First-principles data

When hexagonal MoSe4V (P-6m2) is calculated with r²SCAN, the theoretical band gap is 0.00 eV. We ran PW91+SOC on cubic LiPd2Zn (Fm-3m) and found that its theoretical band gap is 0.00 eV. We ran PBEsol on Heusler Co2GeMn (at 8 gigapascals) and found that its magnetic moment is 1.25 μB per atom. In the lab, Co2GeMn (Fm-3m) at ambient pressure shows a saturation moment per atom of 1.28 μB. We ran MACE-MPA-0 (machine-learned potential) on orthorhombic MoO9W2 (Cmmm) (under biaxial strain of +0.5% in the (001) plane) and found that its strain-induced change in total energy is 0.990 meV/atom and its mean in-plane normal stress in the tension-positive convention is 2.010 GPa. When rock-salt HV is calculated with MS2, the density of states N(E) averaged over approximately E_F ± 0.2 eV is 0.799 states/eV per atom and the mean Fermi speed is 2.672 10⁵ m/s. We ran PBE+D3(BJ) on trigonal MoS3SeV (P3m1) and found that its enthalpy of formation is -0.93 eV atom⁻¹. We ran PBE on monoclinic K2LaScTe4 (C2/m) and found that its volume is 36.5 Å3/atom. When tetragonal CoPd3 (P4/mmm) is calculated with r²SCAN, the magnetic moment is 0.77 μB per atom. As measured, CoPd3 (phase not stated) has a saturation moment per atom of 0.85 μB (extrapolated to 0 K and infinite field, magnetic induction). We ran PET-OMat-S (machine-learned potential) on trigonal C6Si5Sn (P3m1) (remark: without LO-TO splitting) and found that its highest phonon wavenumber at q = 0 (without LO–TO splitting) is 923 cm⁻¹. We ran MACE-MPA-0 (machine-learned potential) on a two-dimensional crystal of MoS2 (-0.5% uniaxial strain along the shortest lattice vector) (remark: without LO-TO splitting) and found that its highest phonon wavenumber at q = 0 (without LO–TO splitting) is 451 cm⁻¹. We ran PBE on rhombohedral Ge3Si5Sn2 (R3m) (under biaxial strain of -1.5% in the (0001) plane) and found that its ε_zz (z normal to the (0001) plane) is 0.619 %. When tetragonal CuNi2Zn3 (P4/mmm) (under biaxial strain of -1% in the (110) plane) is calculated with RPBE, the density of states N(E) averaged over approximately E_F ± 0.2 eV is 0.424 states/eV per atom, the strain-induced change in total energy is 1.886 meV/atom and the mean in-plane normal stress in the tension-positive convention is -2.263 GPa. When monoclinic Ge2SeSn2Te3 (Cm) (uniaxial strain ε = -0.75% along [001]) is calculated with PBE, the strain-induced change in total energy is 0.194 meV/atom and the stress along the uniaxial loading direction (positive for tension) is -0.230 GPa. We ran r²SCAN on a two-dimensional crystal of ClCuTe2 and found that its theoretical band gap is 1.05 eV. We ran PBEsol on monoclinic AlAs2Ga5P4 (Cm) (under biaxial strain of -4.5% in the (100) plane) and found that its lattice constant a is 17.59 Å, its b-axis lattice constant is 3.724 Å, its cell parameter along the c axis is 7.452 Å, its density is 4.519 g/cm3, its average nearest-neighbor distance is 2.334 Å and its shortest As–neighbor distance in the first coordination shell is 2.391 Å. When monoclinic C3Ge5 (Cm) is calculated with PBEsol, the lattice constant a is 10.92 Å, the b-axis lattice constant is 3.364 Å, the cell parameter along the c axis is 6.320 Å, the density is 5.760 g/cm3, the average nearest-neighbor distance is 1.902 Å and the β angle of the conventional unit cell is 97.38 degrees. When Mg2SnGeO6 (Cm) (-1.5% biaxial strain in the (100) plane) is calculated with PBEsol, the longest Ge bond length in the first coordination shell is 1.852 Å and the ε_zz (z normal to the (100) plane) is 1.596 %. We ran PET-OMat-S (machine-learned potential) on tetragonal Cd4MgTe5 (I-4m2) and found that its volume is 36.0 Å3/atom. When monoclinic Ge2InNa5 (P21/m) (uniaxial strain ε = -0.8% along [100]) is calculated with PBEsol, the lattice constant a is 5.712 Å, the b-axis lattice constant is 9.309 Å, the cell parameter along the c axis is 8.309 Å, the density is 2.837 g/cm3, the average nearest-neighbor distance is 2.866 Å and the shortest In–neighbor distance in the first coordination shell is 2.522 Å. We ran LDA on α-quartz O2Si (under biaxial strain of +3% in the (11-20) plane) and found that its volume is 12.0 Å3/atom. Experiment gives unstrained O2Si (P3121) a volume of 12.58 Å³/atom (diffraction). We ran LDA on hexagonal Mo2NbS8V (P-6m2) (remark: doubtful: it includes the strain energy of another functional's geometry) and found that its enthalpy of formation is -1.07 eV atom⁻¹. When monoclinic CdMg2O4Zn (Pm) ((001)-plane biaxial strain: +2%, cell clamped out of plane) is calculated with PBEsol (remark: without LO-TO splitting), the highest phonon wavenumber at q = 0 (without LO–TO splitting) is 546 cm⁻¹. When Na2Ba6BiSbO12 (R-3) is calculated with PBE, the volume is 17.5 Å3/atom. When Cd3ZnTe4 (P3m1) is calculated with PBEsol, the electron band mass is 0.07 m₀. We ran PET-OMAD-S+D3(BJ) (machine-learned potential) on monoclinic CuI4In (P2/m) (at 1.5 gigapascals) and found that its volume is 28.2 Å3/atom. When Hg5SSe2Te2 (R3m) is calculated with PET-OMAD-S (machine-learned potential), the elastic stiffness c44 is 10.75 GPa, the Poisson's ratio from the Hill-averaged bulk and shear moduli is 0.375, the longitudinal acoustic velocity (polycrystalline average) is 2.791 km s⁻¹, the aggregate shear-wave velocity V_S is 1.247 km s⁻¹ and the Θ_D (elastic) is 134.3 K. When a sheet of SnPtSe4 (+1% biaxial strain in its plane) is calculated with r²SCAN (remark: without LO-TO splitting), the highest phonon wavenumber at q = 0 (without LO–TO splitting) is 233 cm⁻¹. We ran PET-OMat-S (machine-learned potential) on hexagonal MoN2Nb (P-6m2) (strained +6.75% in shear between [0001] and [1-100]) and found that its strain-induced change in total energy is 36.38 meV/atom and its shear component of the stress tensor is 16.12 GPa. When a two-dimensional crystal of S3SeV2 (lattice fixed to that of Sn2S3Se) is calculated with PBEsol, the density of states N(E) averaged over approximately E_F ± 0.2 eV is 0.640 states/eV per atom, the spin polarization P close to the Fermi level is 99.55 % and the highest spin magnetic moment among all atomic sites is 1.295 μB. When tetragonal CoFe2V (P4/mmm) (uniaxial strain ε = +1.5% along [100]) is calculated with r²SCAN (remark: doubtful), the magnetic moment is 1.31 μB per atom. When 2H-SiC (P63mc) (+2.25% shear strain between [0001] and [1-100]) is calculated with PBEsol, the strain-induced change in total energy is 2.453 meV/atom and the shear component of the stress tensor is 3.375 GPa. When orthorhombic O9SW2 (Cmmm) is calculated with PET-OMat-S (machine-learned potential), the G_H is 121.5 GPa, the isotropic Young's modulus in the Voigt–Reuss–Hill (VRH) scheme is 290.7 GPa, the Poisson's ratio from the Hill-averaged bulk and shear moduli is 0.196, the longitudinal acoustic velocity (polycrystalline average) is 7.638 km s⁻¹, the aggregate shear-wave velocity V_S is 4.695 km s⁻¹ and the Θ_D (elastic) is 645.5 K.